[PBE0] antifluorite sodium telluride: formation energy = -1.1 eV per atom; vs experiment: formation enthalpy = -351.3 kJ/mol (298 K)
[r2SCAN+rVV10] IrS2 (Pnma): volume = 17 Å³ per atom; vs experiment: volume = 16.54 Å³/atom (diffraction)
[PBE0] thallium lead telluride Tl₄PbTe₃ (I4/mcm): formation energy = -0.4 eV per atom
[B3LYP] ZnCs₂Ge₃Se₈ (P2₁2₁2₁) (remark: it relaxed far from the starting structure): volume = 37 Å³ per atom; vs experiment: volume = 30.14 Å³/atom (293 K, diffraction)
[SCAN] Li₂MoO₆Te (P2₁/c): calculated least direct gap = 3.44 eV
[HSEsol] reedmergnerite (NaSi₃BO₈): isotropic shear modulus = 49.6 GPa, isotropic Young's modulus = 121 GPa, isotropic Poisson's ratio = 0.226, elastic constant C11 = 228 GPa, elastic constant C12 = 11.5 GPa, elastic constant C13 = 50.0 GPa
[RPBE] rutile chromium dioxide: longitudinal speed of sound = 8.77 km/s, transverse speed of sound = 4.91 km/s, Debye temperature = 746 K
[MS2] Hg₃Se₂Br₂ (C2/m): lattice constant a = 17.749 Å, lattice constant b = 9.506 Å, lattice constant c = 9.927 Å, cell angle β = 90.67 degrees; vs experiment: a = 17.529, b = 9.408, c = 9.775 Å (on the paper's own axes)
[B3LYP] Ga₃Ce₃Ge₂O₁₀S₃ (P6̄2c): volume = 16 Å³ per atom
[r2SCAN+rVV10] PbFe12O19 (P63/mmc): magnetic moment = 0.6 μB per atom; vs experiment: saturation moment per atom = 0.581 μB (M-type hexagonal ferrite (magnetoplumbite), 0 K)
[HSEsol] silver tungstate (Pnn2) (remark: the highest of several in any direction): LO phonon at Γ = 947 cm⁻¹
[revPBE] lithium gadolinium fluoride (I4₁/a): static dielectric constant = 10
[r2SCAN+rVV10] MAX-phase AlTi₂N: isotropic shear modulus = 132 GPa, isotropic Young's modulus = 315 GPa, isotropic Poisson's ratio = 0.192, elastic constant C11 = 344 GPa, elastic constant C12 = 73.3 GPa, elastic constant C13 = 95.6 GPa; vs experiment: shear modulus = 120 GPa (speed of sound), Young's modulus = 277 GPa (ultrasonic pulse echo), Poisson's ratio = 0.18 (MAX phase, hexagonal)
[PBE0] nickel niobate (Pbcn): magnetic moment = 0.2 μB per atom
[r2SCAN] zinc molybdenum oxide Zn₂Mo₃O₈ (P6₃mc): lattice constant a = 5.769 Å, lattice constant c = 9.933 Å; vs experiment: a = 5.775, c = 9.915 Å (hexagonal)
[PET-MAD, harmonic, on a structure that the potential relaxed and DFT didn't] sellaite (magnesium fluoride) (remark: without LO-TO splitting): highest zone-center phonon = 525 cm⁻¹; vs experiment: highest zone-centre phonon = 515 cm⁻¹ (polarized Raman scattering at room temperature)